Calculated properties

With r2SCAN meta-GGA, we obtain for a neutral vacancy on the La sublattice (VLa) in lanthanum platinum silicide (LaPt3Si) [No. 6] (30-atom cell) a N(E) within ~0.4 eV of EF of 0.380 states/eV per atom.
Calculations on NbWSe4 [P-3m1] with rev-vdW-DF2 yield a N(E) within ~0.4 eV of EF of 0.413 states/eV per atom.
With AM05, we obtain for Ge1 Si1 Ti1 W1 [No. 25] a N(E) within ~0.4 eV of EF of 0.470 states/eV per atom.
Calculations on an Ag-on-Pt substitution (AgPt) in Fe-Pt-Ni compound FePtNi6 [No. 225] (1 in 4) with GGA-PBEsol yield a N(E) within ~0.4 eV of EF of 1.172 states/eV per atom, an electron spin polarization in an energy window around EF of -54.93 %, a net spin magnetization integrated over the cell of 26.35 μ_B and a largest on-site spin moment of 2.943 μ_B.
With SCAN, we obtain for a Sb-on-S substitution (SbS) (next to 5 S, 2 W and 2 Zr) in zirconium tungsten sulfide (ZrWS4) [No. 7] (6.25% Sb) a N(E) within ~0.4 eV of EF of 0.409 states/eV per atom.
With GGA-PBE, we obtain for TaW3S8 [Pmm2] a N(E) within ~0.4 eV of EF of 0.216 states/eV per atom.
Calculations on Cd substituting for Al (site 2 of 3) in Mg5Al3 [Amm2] (1 in 24) with r2SCAN meta-GGA yield a N(E) within ~0.4 eV of EF of 0.403 states/eV per atom.
With r2SCAN meta-GGA, we obtain for C2 Si1 Ti3 [No. 194] a N(E) within ~0.4 eV of EF of 0.288 states/eV per atom.
Calculations on Cl substituting for Se (site 1 of 4) in W2MoReSe8 [Pmm2] (1 in 16) with rev-vdW-DF2 yield a N(E) within ~0.4 eV of EF of 0.369 states/eV per atom.
With DFT-LDA, we obtain for a Pb-on-In substitution (PbIn) in B1 In1 P2 [No. 160] (1 in 7) a N(E) within ~0.4 eV of EF of 0.210 states/eV per atom.
Calculations on ordered KBa1.5Sr1.5 [No. 160] with LAK yield a N(E) within ~0.4 eV of EF of 1.403 states/eV per atom.
With GGA-PBE, we obtain for titanium ruthenium niobium oxide (TiRuNb2O8) [No. 21] (remark: doubtful) a N(E) within ~0.4 eV of EF of 0.128 states/eV per atom.
Calculations on an I-on-S substitution (IS) (next to 1 Mo and 2 W) in tantalum tungsten molybdenum sulfide (TaWMo2S8) [No. 25] (1 in 16) with rVV10 yield a N(E) within ~0.4 eV of EF of 0.282 states/eV per atom.
With revPBE+D3(BJ), we obtain for the Mg-In-Sn compound Mg2InSn [No. 65] (remark: doubtful: the k-mesh, or the interpolation on it, may be too coarse) a N(E) within ~0.4 eV of EF of 0.386 states/eV per atom.
Calculations on lanthanum ruthenium silicide (LaRu3Si2) [No. 191] with GGA-PBE (remark: doubtful) yield a N(E) within ~0.4 eV of EF of 0.843 states/eV per atom.
With GGA-PBEsol, we obtain for a neutral vacancy on the Nb sublattice (VNb) in ordered Ba0.5Sr0.5NbO3 [No. 123] (30-atom cell) a N(E) within ~0.4 eV of EF of 0.146 states/eV per atom.
Calculations on zirconium carbide (Zr3C2) [No. 167] with r2SCAN meta-GGA yield a N(E) within ~0.4 eV of EF of 0.565 states/eV per atom.
With GGA-PBE, we obtain for barium tantalum oxide (BaTaO3) [No. 221] a N(E) within ~0.4 eV of EF of 0.227 states/eV per atom.
With r2SCAN meta-GGA, we obtain for a S-on-N substitution (SN) in C1 N1 Ta1 Ti1 [No. 160] (1 in 7) a N(E) within ~0.4 eV of EF of 0.336 states/eV per atom.
With r2SCAN+D3(BJ), we obtain for a P-on-Se substitution (PSe) (site 2 of 3) in Mo1 S1 Se3 Ta1 [No. 156] (16.7% P) a N(E) within ~0.4 eV of EF of 0.350 states/eV per atom.
With DFT-LDA, we obtain for the Ti-Ta-Al compound TiTaAl4 [No. 10] a N(E) within ~0.4 eV of EF of 0.424 states/eV per atom.
Calculations on ordered Hf0.125Zr0.875N [No. 139] with WC yield a N(E) within ~0.4 eV of EF of 0.322 states/eV per atom.
Calculations on C substituting for N (next to 2 Ta and 4 V) in TaNbVN3 [Amm2] (16.7% C) with LDA (VWN) (remark: doubtful) yield a N(E) within ~0.4 eV of EF of 0.331 states/eV per atom.
With GFN1-xTB (tight binding), we obtain for Zr2Pt3S2Se8 [P-3m1] (remark: doubtful: it relaxed to a cell whose proportions differ from the given one's by over 8%) a N(E) within ~0.4 eV of EF of 0.527 states/eV per atom.
Calculations on a Ta-on-Hf substitution (TaHf) (site 2 of 2) in Hf2 Se3 Te3 Zr1 [No. 156] (1 in 8) with DFT-LDA yield a N(E) within ~0.4 eV of EF of 0.292 states/eV per atom.
With GGA-PBEsol, we obtain for a C-on-N substitution (CN) (next to 3 Hf and 3 Zr) in hafnium zirconium nitride (HfZr2N3) [No. 164] (1 in 12) a N(E) within ~0.4 eV of EF of 0.302 states/eV per atom.
Calculations on a neutral vacancy on the Be sublattice (VBe) (site 2 of 3) in Be-Pt compound Be12Pt [No. 139] (52-atom cell) with r2SCAN meta-GGA yield a N(E) within ~0.4 eV of EF of 0.139 states/eV per atom.
Calculations on L12-ordered CoNi3 with r2SCAN meta-GGA yield a N(E) within ~0.4 eV of EF of 1.286 states/eV per atom, an electron spin polarization in an energy window around EF of -79.94 % and a largest on-site spin moment of 1.981 μ_B. Experimentally, CoNi3 (alloy, Fm-3m) has an ordered moment of 1.9 μB (for Co, neutron diffuse scattering).
With GGA-PBEsol, we obtain for Ge1 Si1 W1 [No. 59] a N(E) within ~0.4 eV of EF of 0.204 states/eV per atom.
Calculations on a neutral interstitial H atom (H_i) in Zr-W-Al compound ZrWAl6 [No. 12] (under +1% of biaxial strain in the (001) plane ({101} on the underlying tetragonal axes), 24-atom cell) with GGA-PBEsol yield a N(E) within ~0.4 eV of EF of 0.318 states/eV per atom.
Calculations on a neutral interstitial Cu atom (Cu_i) in ordered Sn0.375Si0.125Ge0.5 [No. 215] (32-atom cell) with rev-vdW-DF2 yield a N(E) within ~0.4 eV of EF of 0.150 states/eV per atom.
With PBE+D3, we obtain for a B-on-N substitution (BN) in strontium nitride (Sr2N) [No. 166] (8.33% B) a N(E) within ~0.4 eV of EF of 0.454 states/eV per atom.